Calculated properties

Formula & Space group & Case & Method & Remark & Result & experiment \\
\hline
B-tantala & - & - & r²SCANh & - & calculated maximum bandgap in the neighbourhood of the Fermi energy 4.442 eV; calculated occupied-unoccupied gap 4.442 eV & Ta2O5 (phase not stated): band gap 4.0 eV (approximate) \\
WMo₃S₈ & Pmm2, No. 25 & - & DFT (LDA) & - & calculated maximum bandgap in the neighbourhood of the Fermi energy 0.802 eV; calculated occupied-unoccupied gap 0.802 eV & - \\
TiSiC₂ & P3m1, No. 156 & vanadium-on-Ti substitution (site 2 of 3), 1 in 9 & DFT-PBEsol & - & substitutional energy 0.5 eV & - \\
Ga₅P₂As₃ (100) surface & Imm2, No. 44 & 7.9 Å film & DFT (r2SCAN) & - & average nearest-neighbor distance ⟨dNN⟩ 2.373 Å; z_max − z_min of the slab's atomic positions 6.522 Å; minimum nearest-neighbour distance 2.322 Å & - \\
MoNbS₂Se₂ & P6̄m2, No. 187 & Cl_{Se} center, 25% Cl & PBE+D3(BJ) & - & length of lattice vector a 3.274 Å; c-axis length 12.19 Å; average nearest-neighbor distance at the 3-coordinate dopant site 2.542 Å; relative variation of the volume per atom -1.152 % & - \\
alpha-GeSe & Pnma & sheet, 4 layers & rev-vdW-DF2 & - & E_vac − E_CBM 3.9 eV & GeSe (Pnma): electron affinity 4.27 eV (ionisation energy less the band gap) \\
SrAl₂Si₂ & P3̄m1, No. 164 & Cd_{Al} center, 1 in 12 & DFT (LDA) & doubtful: it includes the strain energy of another functional's geometry & substitutional energy 0.6 eV & - \\
In₃Ga₂Al₃N₈ & P3m1, No. 156 & neutral Vac_{N} center (site 6 of 8), 48-atom cell, from the pure elements & DFT-PBEsol & - & energy of formation 3.0 eV & - \\
SrCo₂As₂ (101) surface & I4/mmm, No. 139 & 11.1 Å film & DFT-PBEsol & - & electronic density of states near the Fermi level (within about 0.2 eV) 0.716 states/eV per atom; maximum site-projected spin moment 0.000 Bohr magnetons & - \\
LaFe₂P₂ (101) surface & I4/mmm, No. 139 & 10.7 Å film & DFT-PBE & doubtful & electronic density of states near the Fermi level (within about 0.2 eV) 0.945 states/eV per atom & - \\
Ta2NbVO10 & Pm & N substituting for O (site 9 of 10), 5% N & LAK & - & total spin moment per cell 1 Bohr magnetons; maximum site-projected spin moment 0.610 Bohr magnetons & - \\
NbSiC₂ & P6₃mc, No. 186 & Ta_{Nb} center, 1 in 8 & DFT-PBE & - & length of lattice vector a 3.225 Å; c-axis length 11.04 Å; average nearest-neighbor distance at the 4-coordinate dopant site 2.085 Å; relative variation of the volume per atom 0.032 % & - \\